DFT results

Heusler-type trimanganese silicide, ε_biax = +0.5% in the (001) plane
functional: DFT (LDA)
magnetic moment: 0.3 μB/atom

La2Pt4InPb3 [P-4m2]
functional: DFT (PBEsol)
n at 589 nm: 2.130
n at 193 nm: 1.468
k (193 nm): 2.176

Al₆PtNi₃Ru₂ [P4/mmm]
functional: BLYP
density of states within about 0.4 eV of the Fermi energy: 0.372 states/eV per atom

Ga₄Au₄PdNi₃Pt₄ [I4mm]
functional: DFT (r2SCAN)
density of states within about 0.4 eV of the Fermi energy: 0.336 states/eV per atom

Na2HgSnSSe3 [Cm]
functional: PET-OMAD-S (machine-learned potential)
bulk elastic modulus: 26 GPa

C₁₄H₁₄N₄O₄ [P1̄], ε_biax = +4.5% in the (100) plane
functional: r2SCAN+D3(BJ)
atomic volume: 10 Å^3/atom
experimental value: unstrained C14H14N4O4 (P-1): volume = 9.93 Å³/atom (298 K, diffraction)

InTlIr₄U₄ [P4/m], ε_biax = +2.25% in the (001) plane
functional: DFT (r2SCAN)
magnetic moment: 0.8 μB/atom

D022 TaAl3 [I4/mmm]
functional: mBEEF
E_form: -0.3 eV per atom
experimental value: formation enthalpy = -95.3 kJ/mol, or -0.247 eV/atom (298 K, Knudsen effusion mass spectrometry)

Al3N2Sb [Immm]
functional: DFT (PBEsol)
lowest optical phonon frequency at Γ (imaginary shown as negative): -109.7 cm-1

MnSn₂Se₃S₃ [Cm]
functional: DFT (LDA)
magnetic moment: 0.3 μB/atom

SnCdNaKS₄ [I4̄]
functional: DFT (PBEsol)
atomic volume: 26 Å^3/atom

zinc antimonate [C2/m], 5 GPa
functional: DFT (PBEsol)
CBM effective mass: 0.21 m_0